Within rVV10, C15 ZrFe₂ (Fd-3m, no. 227) is found to have a lattice constant a of 7.057 Å. Measurements on it find a = 7.05 Å (C15). Within PBE0, hexagonal LaBr3 (P63/m) is found to have a lattice constant a of 8.070 Å and a lattice constant c of 4.501 Å. When it is measured, a = 7.97, c = 4.51 Å (Y(OH)3 type). Within BLYP, C15 ZrCr2 (Fd-3m) is found to have a lattice constant a of 7.209 Å. When it is measured, a = 7.215 Å (diffraction). PbVO₂(SeO₃)F (Pbca, no. 61) was studied in BEEF-vdW, where its lattice constant a equals 8.340 Å, its lattice constant b equals 13.407 Å and its lattice constant c equals 10.103 Å. Experimentally, it has a = 8.147, b = 13.026, c = 9.812 Å (293 K, diffraction, on the paper's own axes).